Calculated properties

1. GeK2Se2 [P2_1/m, #11]: r²SCAN+rVV10 cell volume per atom 30.2 Å^3/atom
2. AsCl2Hf4N4 [R-3m, #166]: r²SCAN+rVV10 cell volume per atom 16.1 Å^3/atom
3. Na2OSr [P4/nmm, #129], no spin: r2SCAN cell volume per atom 26.4 Å^3/atom
4. double perovskite Ba2O6SbY [Fm-3m, #225]: r2SCAN cell volume per atom 15.0 Å^3/atom
5. Ta2Se [C2/m]: r2SCAN cell volume per atom 18.4 Å^3/atom; vs experimental value: Ta2Se (P4/nmm): volume 18.67 Å³/atom (diffraction)
6. O4RuTi [Cmmm, #65]: r2SCAN cell volume per atom 10.6 Å^3/atom
7. AlGaMg2O5 [Cc, #9]: r2SCAN cell volume per atom 10.1 Å^3/atom
8. GeO8Zr3 [I-42m, #121]: r2SCAN cell volume per atom 11.0 Å^3/atom; vs experimental value: volume 10.91 Å³/atom (diffraction)
9. Rb4Te3S3 [P1]: r²SCAN+rVV10 cell volume per atom 34.0 Å^3/atom
10. GeSe2 [Fdd2, #43]: r²SCAN+rVV10 cell volume per atom 29.2 Å^3/atom
11. N5Sc4Ta [I4/m, #87]: r2SCAN cell volume per atom 11.1 Å^3/atom
12. CuGaMo2O8W [Cmc2_1, #36]: r2SCAN cell volume per atom 10.8 Å^3/atom
13. Ge9Sb3Ti20 [Pm, #6]: r2SCAN cell volume per atom 16.7 Å^3/atom
14. SiTe4Tl2 [Pnma, #62]: r²SCAN+rVV10 cell volume per atom 33.3 Å^3/atom
15. Be2GeSiN4 [Pmn21]: r2SCAN cell volume per atom 8.7 Å^3/atom
16. FeCoNi2 [P4/mmm]: r2SCAN cell volume per atom 10.9 Å^3/atom
17. Ge4SSe3 [R3m, #160]: r2SCAN cell volume per atom 23.2 Å^3/atom
18. S2Zr [P-3m1, #164]: HSE06+D3 cell volume per atom 21.4 Å^3/atom
19. BaCaO4 [P-1, #2]: PBE0 cell volume per atom 15.1 Å^3/atom
20. Al3Ge2IrRe2 [P4mm, #99]: r2SCAN cell volume per atom 14.2 Å^3/atom
21. MgNa7PdSr [P4mm, #99]: r2SCAN cell volume per atom 33.2 Å^3/atom
22. Cu2In3Ga [P-4m2]: r2SCAN cell volume per atom 19.6 Å^3/atom
23. B10Be2ScZr5 [P2/m, #10]: r2SCAN cell volume per atom 10.7 Å^3/atom
24. Ba2GePbPt2 [P2_1, #4]: r2SCAN cell volume per atom 29.1 Å^3/atom